Computed values

Task: estimate the PBE+U result for Gd8CoHg3 [P63mc].
Answer: a-axis lattice constant 10.33 Å and lattice parameter c 7.215 Å

Q: What does PBE+D3(BJ) give for Sc2Se2Te [R3m]?
A: The a-axis lattice constant is 3.880 Å, the lattice parameter c is 28.38 Å, the density is 5.056 g/cm³, the average nearest-neighbor distance is 2.727 Å, the shortest Te–X distance (X in the first shell) is 2.800 Å and the distance from Te to its farthest first-shell neighbor is 2.800 Å.

Q: What does GGA-PBEsol give for In3GaAs4 (indium gallium arsenide) [Pmm2] ((001) plane strained biaxially by -1%)?
A: The a-axis lattice constant is 4.183 Å, the unit-cell parameter b is 8.390 Å, the lattice parameter c is 6.041 Å, the density is 5.591 g/cm³, the average nearest-neighbor distance is 2.542 Å and the shortest Ga–X distance (X in the first shell) is 2.467 Å.

Task: estimate the GGA-PBEsol result for Ag2SeP [R-3m] (P = 5 GPa).
Answer: a-axis lattice constant 3.745 Å, lattice parameter c 17.30 Å, density 7.721 g/cm³, average nearest-neighbor distance 2.566 Å, shortest P–X distance (X in the first shell) 2.531 Å and distance from P to its farthest first-shell neighbor 2.531 Å

Q: What does GGA-PBEsol give for CaLa2HfZn4 [R-3m]?
A: The a-axis lattice constant is 5.028 Å, the lattice parameter c is 24.79 Å, the density is 6.958 g/cm³, the average nearest-neighbor distance is 2.972 Å, the shortest Ca–X distance (X in the first shell) is 3.168 Å and the distance from Ca to its farthest first-shell neighbor is 3.556 Å.

Q: What does GGA-PBE give for Cd4S3Se [P3m1] (at 4 GPa)?
A: The a-axis lattice constant is 4.145 Å, the lattice parameter c is 13.53 Å, the density is 5.153 g/cm³, the average nearest-neighbor distance is 2.525 Å, the shortest S–X distance (X in the first shell) is 2.509 Å and the distance from S to its farthest first-shell neighbor is 2.521 Å.

Task: estimate the GGA-PBE result for HfMoSe5 (hafnium molybdenum selenide) [Pm] (P = 2.5 GPa).
Answer: a-axis lattice constant 8.725 Å, unit-cell parameter b 4.329 Å, lattice parameter c 9.825 Å, density 6.046 g/cm³ and average nearest-neighbor distance 2.459 Å

Q: What does GGA-PBE give for HfZr3N4 (hafnium zirconium nitride) [Cmmm] ((010) plane strained biaxially by -0.8%)?
A: The a-axis lattice constant is 6.431 Å, the unit-cell parameter b is 9.194 Å, the lattice parameter c is 3.212 Å, the density is 8.888 g/cm³, the average nearest-neighbor distance is 2.262 Å and the shortest Zr–X distance (X in the first shell) is 2.273 Å.

Q: What does GGA-PBE give for Ge2BiSbTe5 [Cm] (+2% biaxial strain in the (010) plane)?
A: The a-axis lattice constant is 14.06 Å, the unit-cell parameter b is 6.152 Å, the lattice parameter c is 9.924 Å, the density is 5.988 g/cm³, the average nearest-neighbor distance is 2.846 Å and the shortest Te–X distance (X in the first shell) is 2.722 Å.

Q: What does GGA-PBEsol give for Ba2FeTaO6 (barium iron tantalum oxide) [P4/mmm] (remark: not the ground state)?
A: The a-axis lattice constant is 3.982 Å, the lattice parameter c is 8.282 Å, the density is 7.681 g/cm³ and the average nearest-neighbor distance is 2.133 Å.

Q: What does GGA-PBEsol give for La4Ti3O12 (lanthanum titanium oxide) [R-3]?
A: The a-axis lattice constant is 5.532 Å, the lattice parameter c is 25.94 Å, the density is 6.458 g/cm³, the average nearest-neighbor distance is 2.015 Å, the shortest O–X distance (X in the first shell) is 1.865 Å and the distance from O to its farthest first-shell neighbor is 2.083 Å.
Measurements on La4Ti3O12 (R-3) find a = 5.551, c = 26.178 Å (12R).

Task: estimate the GGA-PBE result for Ti2TaNbN4 (titanium tantalum niobium nitride) [P2/m].
Answer: a-axis lattice constant 5.303 Å, unit-cell parameter b 3.055 Å, lattice parameter c 5.341 Å, density 8.654 g/cm³, average nearest-neighbor distance 2.148 Å and interaxial angle β in the conventional cell 109.3 °

Q: What does GGA-PBE give for MgCrZn4 intermetallic [P63mc]?
A: The a-axis lattice constant is 5.121 Å and the lattice parameter c is 8.240 Å.

Q: What does GGA-PBE give for AgScSe2 (silver scandium selenide) [I41/amd] (-1% axial strain in the [110] direction)?
A: The a-axis lattice constant is 5.468 Å, the lattice parameter c is 12.15 Å, the density is 5.684 g/cm³, the average nearest-neighbor distance is 2.717 Å, the shortest Sc–X distance (X in the first shell) is 2.704 Å and the distance from Sc to its farthest first-shell neighbor is 2.754 Å.
In the lab, unstrained AgScSe2 (orthorhombic, AgErSe2 type, P212121) shows a density of 5.33 g/cm³ (X-ray density).

Q: What does PBE+U give for CsNa2FeO3 (cesium sodium iron oxide) [Pmmn]?
A: The a-axis lattice constant is 6.248 Å, the unit-cell parameter b is 6.576 Å and the lattice parameter c is 6.278 Å.

Q: What does r²SCAN give for Na3AlP2 [C2/c] (-1.5% biaxial strain in the (001) plane)?
A: The a-axis lattice constant is 8.986 Å, the unit-cell parameter b is 12.97 Å, the lattice parameter c is 6.053 Å, the density is 2.011 g/cm³, the average nearest-neighbor distance is 2.610 Å and the shortest Al–X distance (X in the first shell) is 2.403 Å.
When unstrained Na3AlP2 (orthorhombic, Ibam) is measured, the density is 1.94 g/cm³ (calculated from X-ray cell).

Task: estimate the PBE+U result for Ca2AsVO6 [Cmc21].
Answer: a-axis lattice constant 9.036 Å, unit-cell parameter b 11.36 Å and lattice parameter c 5.309 Å

Q: What does r²SCAN give for Sr2FeNbO6 (strontium iron niobium oxide) [P4/mmm] ((110) plane strained biaxially by +1.5%)?
A: The a-axis lattice constant is 3.974 Å, the lattice parameter c is 8.178 Å, the density is 5.401 g/cm³, the average nearest-neighbor distance is 2.119 Å, the shortest Nb–X distance (X in the first shell) is 1.966 Å and the distance from Nb to its farthest first-shell neighbor is 1.987 Å.

Q: What does PBE+D3(BJ) give for TaWS4 (tantalum tungsten sulfide) [Cm]?
A: The a-axis lattice constant is 12.04 Å, the unit-cell parameter b is 3.227 Å, the lattice parameter c is 11.21 Å, the density is 7.610 g/cm³, the average nearest-neighbor distance is 2.427 Å and the interaxial angle β in the conventional cell is 99.03 °.

Q: What does GGA-PBE give for HfTa3NbC5 [Imm2] (+0.75% biaxial strain in the (001) plane)?
A: The a-axis lattice constant is 3.211 Å, the unit-cell parameter b is 4.544 Å, the lattice parameter c is 15.88 Å, the density is 12.53 g/cm³, the average nearest-neighbor distance is 2.247 Å and the shortest Nb–X distance (X in the first shell) is 2.253 Å.

Task: estimate the GGA-PBEsol result for KLaTi2O6 (potassium lanthanum titanium oxide) [Amm2] (+1% axial strain in the [100] direction).
Answer: a-axis lattice constant 7.883 Å, unit-cell parameter b 5.481 Å, lattice parameter c 5.480 Å, density 5.186 g/cm³, average nearest-neighbor distance 2.095 Å and shortest Ti–X distance (X in the first shell) 1.916 Å

Q: What does GGA-PBE give for MnCoGe [Pnma]?
A: The a-axis lattice constant is 5.827 Å, the unit-cell parameter b is 3.784 Å and the lattice parameter c is 7.074 Å.
Experiment gives it a = 5.966, b = 3.822, c = 7.059 Å (295 K, X-ray powder diffraction, on the paper's own axes).

Task: estimate the r²SCAN result for HfTa2ZrSi4 [Pmm2] (+1% biaxial strain in the (001) plane).
Answer: a-axis lattice constant 3.071 Å, unit-cell parameter b 8.592 Å, lattice parameter c 5.152 Å, density 9.087 g/cm³, average nearest-neighbor distance 2.732 Å and shortest Hf–X distance (X in the first shell) 2.822 Å

Task: estimate the GGA-PBEsol result for Ni3TeO6 [R3].
Answer: a-axis lattice constant 5.068 Å, lattice parameter c 13.75 Å, density 6.511 g/cm³ and average nearest-neighbor distance 1.987 Å
When it is measured, a = 5.103, c = 13.755 Å (diffraction).